When BaSrSe2O8 (P-3m1) is calculated with LMBJ, the electron effective mass m* is 0.67 m0. We ran HISS on YZrTiNi9 (R3m) (+2% biaxial strain in the (0001) plane, other dimensions held) and found that its calculated band gap E_g is 0.00 eV. When La2CuN3 (Immm) (+1.2% biaxial strain in the (100) plane) is calculated with DFT-HSE06, the calculated band gap E_g is 0.00 eV. When Cr3Au (Pm-3n) is calculated with r2SCAN+rVV10, the V/N is 12.7 A^3/atom. When WMoRuIr5 (Pmm2) is calculated with PET-OMAD-S (machine-learned potential) (remark: without LO-TO splitting), the highest optical phonon frequency at Γ is 223 cm-1. When CrFeIr2 (Pmmm) (under biaxial strain of +3% in the (001) plane) is calculated with MACE-MPA-0 (machine-learned potential), the total energy per atom referenced to zero strain is 38.68 meV per atom and the average in-plane stress (tensile positive) is 14.21 GPa. We ran SevenNet-0 (machine-learned potential) on YSiO (R-3m) and found that its E_form is -2.16 eV/atom. When HfZrTa6Ge4 (Amm2) is calculated with MS-B86bl, the DOS within ~0.4 eV of E_F is 0.402 states/eV per atom. We ran r2SCAN+rVV10 on NbTi2SSe5 (P3m1) (under biaxial strain of +3% in the (0001) plane) and found that its unit cell dimension a is 3.610 Å, its c is 17.95 Å, its mass density is 5.045 g/cm³, its mean nearest-neighbour distance is 2.562 Å, its shortest center-to-vertex distance in the Se coordination polyhedron is 2.563 Å and its maximum first-shell Se–neighbour separation r_max is 2.625 Å. When Ca3La6BC2Pb3 (C2/m) is calculated with DFT-r2SCAN, the V/N is 28.2 A^3/atom. We ran DFT (LDA) on Zr3VCN3 (P4/mmm) (lattice parameters set to Zr3HfCN3 values) and found that its net magnetization is 0.14 μ_B/atom. We ran DFT-r2SCAN on CdZnSSe (P63mc) (under biaxial strain of -1% in the (10-10) plane) and found that its calculated direct band gap is 1.674 eV. In experiments on Cd0.5Zn0.5S0.5Se0.5 (wurtzite, P63mc), the band gap is 2.43 eV (film, 300 K, optical transmission). We ran SCAN on MnGa2Al6 (P-62m) (67% unlike-species pairs, P-62m ordering) (remark: not the ground state; doubtful) and found that its DOS within ~0.4 eV of E_F is 0.404 states/eV per atom. When C7H6P2 (P21) is calculated with DFT (LDA) (remark: doubtful), the electron effective mass m* is 3.09 m0. We ran SOGGA11 on Ba4Ge3O10 (I4/mmm) (remark: doubtful: it includes the strain energy of another functional's geometry) and found that its E_form is -1.78 eV/atom. When SnS2 (R-3m) (+1.5% biaxial strain in the (10-10) plane) is calculated with r2SCAN+D3(BJ), the calculated band gap E_g is 1.61 eV. In the lab, unstrained SnS2 (CdI2 type, P-3m1) shows a band gap of 2.22 eV (single crystal, 300 K, indirect, allowed transitions, optical absorption). We ran r2SCAN+D3(BJ) on C4H12Br6O4Ta2 (P-1) and found that its V/N is 14.7 A^3/atom. When C4H12Br6O4Ta2 (P-1) is measured, the volume is 14.38 Å³/atom (100 K, diffraction). We ran PET-OMat-S (machine-learned potential) on Co2Pt4AuCu (P4mm) (under biaxial strain of +3% in the (110) plane) and found that its V/N is 14.7 A^3/atom. When Ca2Rh3Zn (R-3m) (-1% uniaxial deformation along [0001]) is calculated with DFT-r2SCAN, the calculated band gap E_g is 0.00 eV. We ran MACE-MPA-0 (machine-learned potential) on YScTa2O8 (I-4) and found that its elastic stiffness c11 is 218.7 GPa, its elastic stiffness c12 is 162.6 GPa, its elastic stiffness c13 is 69.96 GPa, its elastic stiffness c33 is 200.3 GPa and its elastic stiffness c44 is -1.69 GPa. When BaInTe2F (P4/mmm) is calculated with DFT-HSE06, the calculated band gap E_g is 0.00 eV. When Ca2Li2STeF2 (P4mm) is calculated with rev-vdW-DF2, the electron effective mass m* is 0.44 m0. When AuPd3 (Cmmm) is calculated with DFT-PBEsol, the V/N is 15.2 A^3/atom. We ran HSE06+D3 on tetragonal CHN (at p = 0.5 GPa) and found that its lowest optical-branch frequency at the BZ center (negative for an imaginary mode) is 224.8 cm-1. We ran SevenNet-l3i5 (machine-learned potential) on MgPb3Sn2Se6 (P3m1) (under uniaxial strain of +2% in the [11-20] direction, other dimensions fixed) and found that its total energy per atom referenced to zero strain is 2.453 meV per atom and its applied uniaxial stress (σ > 0 for tension) is 1.376 GPa. When In3S4 (Fd-3m) (+1% biaxial strain in the (001) plane) is calculated with DFT-PBEsol, the DOS within ~0.4 eV of E_F is 0.328 states/eV per atom and the average in-plane stress (tensile positive) is 0.451 GPa. We ran HLE17 on KAlSe2 (I4/mcm) (under biaxial strain of -1.2% in the (001) plane) and found that its calculated direct band gap is 3.874 eV. When Ti2Ir2SiGe (P21/m) (at p = 8 GPa) is calculated with GAM, the DOS within ~0.4 eV of E_F is 0.669 states/eV per atom. We ran DFT-HSE06 on magnesium germanium nitride (R-3m) (+0.5% uniaxial deformation along [1-100]) and found that its c is 14.85 Å, its mass density is 5.543 g/cm³, its mean nearest-neighbour distance is 2.066 Å, its shortest center-to-vertex distance in the Ge coordination polyhedron is 2.024 Å, its maximum first-shell Ge–neighbour separation r_max is 2.037 Å and its strain averaged over the two transverse directions is -0.093 %. Experiment gives unstrained MgGeN2 (Pna21) a density of 4.41 g/cm³ (X-ray density, X-ray powder diffraction). We ran SG4 on 3R-tungsten disulfide and found that its calculated direct band gap is 1.923 eV. In experiments on it, the smallest direct gap is 2.06 eV (3R, 77 K, A exciton transition energy, exciton binding not added). We ran rev-vdW-DF2 on CdI2-type vanadium ditelluride (+3% biaxial strain in (0001), no Poisson relaxation) and found that its net magnetization is 0.38 μ_B/atom. We ran DFT-PBEsol on Cr3Si-type Mo3Al (-1% uniaxial deformation along [111]) and found that its DOS within ~0.2 eV of E_F is 0.430 states/eV per atom, its total energy per atom referenced to zero strain is 1.431 meV per atom and its applied uniaxial stress (σ > 0 for tension) is -2.936 GPa.